1. WC-type MoP, +1% biaxial strain in the (11-20) plane: r2SCAN+D3(BJ) volume per atom 14 Å³/atom [measured: unstrained MoP (P-6m2): volume = 14.35 Å³/atom (diffraction)]
2. BiSbO2Se (No. 65), -2.25% biaxial strain in the (001) plane: MS1 volume per atom 17 Å³/atom